PET-OMat-S (machine-learned potential) predicts that CdNa₂STe (P3m1, #156) (remark: without LO-TO splitting) has a highest zone-center phonon of 237 cm-1.
r2SCAN meta-GGA predicts that the (1 1 0) InZnZr₂ surface (P4/mmm, #123) (8.6 Å slab) has a work function of 3.8 eV.
DFT (PBEsol) gives the point defect Al_Mo in a sheet of MoTe₂ (Al doping level: 25%) (remark: doubtful: the moment doesn't fit the electron count, so bands are partly filled on this k-mesh) a calculated widest gap near the Fermi level of 0.294 eV and a calculated gap between filled and empty levels of 0.000 eV.
DFT (PBEsol) gives the (101) surface of UBiTe (P4/nmm) (7.8 Å film) a surface energy of 0.8 J/m2.
DFT-LDA predicts that Sc4SeTe5 (C2/m) has a density of states within about 0.4 eV of the Fermi level of 0.250 states/eV per atom.
As measured, undoped Zn2PN3 (Cmc21) has a band gap of 4.2 eV (powder, N K-edge X-ray emission and absorption spectroscopy). r2SCAN meta-GGA predicts that the point defect Se_P in wurtzite-derived Zn₂PN₃ (1 out of 6) (remark: doubtful) has a calculated widest gap near the Fermi level of 1.178 eV.
DFT (PBEsol) gives Cd2Zn4STe2Se3 (Cm) a hole mass (harmonic mean over directions) of 0.191 m_e and an energy of mixing from Cd2Zn4STe5 and Cd2Zn4SSe5 in the Cm structure of 3.791 meV/atom.
HSE06 hybrid DFT predicts that the point defect Ga_In in AlInCu₂O₄ (Imm2, #44) (1 out of 4) has a calculated widest gap near the Fermi level of 2.579 eV and a calculated gap between filled and empty levels of 2.579 eV.